With r2SCAN, we obtain for NaLiLa2Ti4O12 (I4/mmm) a volume of 11.6 Å^3/atom.
Calculations on Mo6RhNi (Pm-3) with PBE yield a volume of 15.0 Å^3/atom.
Calculations on GaSe (P6_3/mmc) with PET-MAD-S 1.6 (machine-learned potential) yield a volume of 20.7 Å^3/atom. Experiment gives GaSe (P-6m2) a volume of 24.14 Å³/atom (diffraction).
With MEAM (force field), we obtain for Fe2Co (Fmmm) a volume of 11.5 Å^3/atom.
With LDA, we obtain for InGaS3 (R32) a volume of 19.5 Å^3/atom.
Calculations on ordered Sc0.75Al0.25N (R-3m) with r2SCAN yield a volume of 10.6 Å^3/atom.
With SevenNet-0+D3(BJ) (machine-learned potential), we obtain for ordered Sr0.6Ca0.4O (C2/m) a volume of 15.8 Å^3/atom.
With bond-order (force field), we obtain for Cd2TeSe (P-4m2) a volume of 30.6 Å^3/atom.
Calculations on AlIn2GaTe4 (I222) with PET-MAD-S 1.6 (machine-learned potential) yield a volume of 30.3 Å^3/atom.
With r2SCAN, we obtain for tetragonal LaVO4 (I41/amd) a volume of 15.2 Å^3/atom. Experiment gives LaVO4 (P21/c) a volume of 13.90 Å³/atom (293 K, diffraction).
With MACE-MPA-0 (machine-learned potential), we obtain for HfTi2Co3Ge2Si (Pm) a volume of 14.0 Å^3/atom.
With r2SCAN+SOC, we obtain for Sr2OsH6 (Fm-3m) a volume of 12.3 Å^3/atom.